First-principles data

Task: estimate the SevenNet-l3i5 (machine-learned potential) result for ZrPbSi2Ge4 (space group Pm) (remark: doubtful: it relaxed to a cell whose proportions differ from the given one's by over 8%).
Answer: min. optical phonon freq. at Γ (imag. as negative) 28.07 cm-1

Task: estimate the PBE result for L10 MnGa (space group P4/mmm).
Answer: N(E) within ~0.2 eV of EF 0.481 states/eV per atom, average electron speed at the Fermi level 5.020 10⁵ m/s, spin polarization near the Fermi level -29.62 %, highest spin magnetic moment among all atomic sites 2.580 Bohr magnetons, Drude plasma energy ħω_p averaged over directions 5.448 eV and ħω_p,ab 4.969 eV

Q: What does MACE-MPA-0 (machine-learned potential) give for SbNbO4 (space group No. 52)?
A: The max. Γ phonon freq. (computed cell) is 873.9 cm-1.

Task: estimate the PBEsol result for La3FeAl2O9 (space group P4/mmm) (+1.6% biaxial strain in the (001) plane).
Answer: atomic volume 11.0 Å3/atom

Task: estimate the r²SCAN result for Nb3AsP2 (space group Cm) (+2% biaxial strain in the (010) plane).
Answer: unit-cell parameter a 12.28 Å, lattice parameter b 3.332 Å, unit-cell parameter c 10.29 Å, calculated density 6.827 g/cm^3, average distance from each atom to its closest neighbor 2.570 Å and minimum first-shell distance around P 2.547 Å

Q: What does PET-MAD-S 1.6 (machine-learned potential) give for ZrSi5N8 (space group No. 82) (remark: without LO-TO splitting)?
A: The top zone-centre optical mode is 991 cm-1.

Task: estimate the MACE-MPA-0 (machine-learned potential) result for Si2CO6 (space group No. 5).
Answer: atomic volume 10.7 Å3/atom

Task: estimate the HSE06@PBE result for gahnite (ZnAl2O4) (+3% biaxial strain in the (001) plane).
Answer: theoretical minimum direct band gap 5.434 eV

Q: What does PBE give for SrMgBr4 (space group No. 123) (remark: doubtful; without LO-TO splitting)?
A: The top zone-centre optical mode is 190 cm-1.

Q: What does PBE give for Bi2Al4O9 (space group Pbam) (+1% uniaxial strain along [010])?
A: The maximum distance from Bi to its first-shell neighbors is 2.434 Å and the average transverse strain is -0.276 %.

Q: What does PET-MAD-S 1.6 (machine-learned potential) give for Cu6S4SeTe (space group No. 156)?
A: The min. optical phonon freq. at Γ (imag. as negative) is 27.71 cm-1.

Task: estimate the PBE result for GaB4P5 (space group No. 8) (+2.4% shear strain between [001] and [010]).
Answer: E(ε) − E(0) 2.614 meV atom⁻¹ and shear stress component 2.632 GPa

Q: What does PET-OMAD-S (machine-learned potential) give for MgGePSb (space group No. 160) (remark: without LO-TO splitting)?
A: The top zone-centre optical mode is 347 cm-1.

Q: What does PBE+U give for ordered Rb0.5Na3.5NiO3 (space group No. 12)?
A: The atomic volume is 16.1 Å3/atom.

Task: estimate the PBEsol result for NbVW2 (space group C2/m) (remark: doubtful).
Answer: N(E) within ~0.4 eV of EF 0.754 states/eV per atom

Q: What does PBE give for TaGe2 (space group No. 70)?
A: The theoretical bandgap energy is 0.00 eV.
Experimentally, TaGe2 (C40, P6222) has a band gap of 0 eV (a metal, no gap).

Q: What does r²SCAN give for YSc2Ga2N5 (space group Imm2)?
A: The me* is 0.36 m_0.

Q: What does PBE give for CaPbTe2 (space group No. 123) (+2.4% biaxial strain in the (001) plane)?
A: The unit-cell parameter a is 4.704 Å, the unit-cell parameter c is 6.452 Å, the calculated density is 5.844 g/cm^3, the average distance from each atom to its closest neighbor is 3.226 Å, the minimum first-shell distance around Pb is 3.226 Å and the maximum distance from Pb to its first-shell neighbors is 3.326 Å.

Q: What does PBEsol give for CrNiAs (space group No. 189) (-3.6% biaxial strain in the (0001) plane, other dimensions held)?
A: The N(E) within ~0.2 eV of EF is 0.796 states/eV per atom, the spin polarization near the Fermi level is 19.94 %, the highest spin magnetic moment among all atomic sites is 2.351 Bohr magnetons, the E(ε) − E(0) is 38.00 meV atom⁻¹ and the mean in-plane stress (negative in compression) is -14.03 GPa.
Measurements on unstrained CrNiAs (P-62m) find an ordered moment of 1.25 μB (powder, for Cr, neutron diffraction).

Q: What does optB88-vdW give for CaSiN2 (space group No. 187)?
A: The N(E) within ~0.2 eV of EF is 0.791 states/eV per atom and the average electron speed at the Fermi level is 3.016 10⁵ m/s.

Q: What does r²SCAN+SOC give for YTaO4 (space group P-4m2)?
A: The atomic volume is 11.4 Å3/atom.
Measurements on YTaO4 (P2/c) find a volume of 12.21 Å³/atom (diffraction).

Q: What does LDA give for ordered GeS0.25Se0.5Te0.25 (space group No. 6) (remark: doubtful)?
A: The me* is 0.23 m_0.

Task: estimate the PBEsol result for ordered In0.25Ga0.75As0.5Sb0.5 (space group No. 6) (-3% biaxial strain in the (001) plane).
Answer: atomic volume 25.8 Å3/atom

Task: estimate the PBE+D3(BJ) result for InAl2P3 (space group No. 156).
Answer: atomic volume 21.9 Å3/atom

Task: estimate the LDA result for SnSeTe (space group No. 6).
Answer: N(E) within ~0.4 eV of EF 0.433 states/eV per atom

Q: What does PBE give for TaVN2 (space group No. 174) (+1.5% uniaxial strain along [1-100])?
A: The atomic volume is 10.6 Å3/atom.

Task: estimate the PBE result for Ta4NiSi (space group No. 124).
Answer: enthalpy of formation -0.41 eV/atom

Task: estimate the PBEsol result for MgZn4O5 (space group C2/m) (-1.5% biaxial strain in the (001) plane, other dimensions held).
Answer: me* 0.23 m_0

Q: What does PBE give for LaYH6O6 (space group No. 174)?
A: The hole effective mass (harmonic mean over directions) is 1.038 m_0.

Task: estimate the PBEsol result for CoPd3 (space group No. 123).
Answer: total magnetic moment per atom 0.71 μB/atom
In the lab, CoPd3 (phase not stated) shows a saturation moment per atom of 0.85 μB (extrapolated to 0 K and infinite field, magnetic induction).

Q: What does PBE give for Rb5MnGe8 (space group No. 166)?
A: The total magnetic moment per atom is 0.29 μB/atom.

Task: estimate the r²SCAN result for YSc2AlN4 (space group No. 66).
Answer: calculated density 4.663 g/cm^3, average distance from each atom to its closest neighbor 2.193 Å, unit-cell parameter a 6.449 Å, lattice parameter b 8.970 Å and unit-cell parameter c 6.447 Å